SevenNet-0 (machine-learned potential) predicts that Al2 Ga3 In1 N6 (P3m1) has an elastic stiffness constant C44 of 75.04 GPa, a Voigt-Reuss-Hill Poisson ratio ν_VRH of 0.293, an empirically predicted hardness HV of 12.73 GPa, a longitudinal sound velocity vl (polycrystalline) of 7.351 km/s, a polycrystalline transverse sound velocity of 3.980 km/s and a Debye temperature ΘD from the average sound velocity of 577.3 K.

PBE predicts that Zn5S2Se2Te (R3m) (+1.6% biaxial strain in the (10-10) plane) has a volume of 24 A^3/atom.

PBE gives Pb5 S1 Te4 (I4/mmm) (at 2 GPa) a unit-cell parameter a of 4.514 Å, a unit cell dimension c of 31.79 Å, a mass density of 8.095 g cm⁻³, a mean nearest-neighbor separation of 3.114 Å, a minimum first-shell distance around S of 2.943 Å and a longest S–neighbour distance in the first coordination sphere of 3.192 Å.

PBEsol+D3 predicts that Cl1 Cs1 I1 K1 (P4/mmm) (at 1 GPa) has a volume of 42 A^3/atom.

LDA gives Ge3 N8 Sn3 (P-6) (-1.2% biaxial strain in the (0001) plane) a computed lowest direct bandgap of 0.632 eV.

PBE0@PBE predicts that Nb1 O8 Ta1 Y2 (P2) has a computed lowest direct bandgap of 6.598 eV.

Measurements on InP (zinc blende (B3), F-43m) find a highest zone-centre phonon of 306.9 cm⁻¹ (confocal micro-Raman). rSCAN predicts that wurtzite InP (P63mc) (remark: without LO-TO splitting) has a highest optical phonon frequency at Γ of 331 cm-1.

Measurements on unstrained Ta2O5 (Pmmm) find a volume of 12.73 Å³/atom (diffraction). PBE gives Ta2O5 (tantalum pentoxide) (Pmm2) (+1% biaxial strain in the (100) plane) a volume of 13 A^3/atom.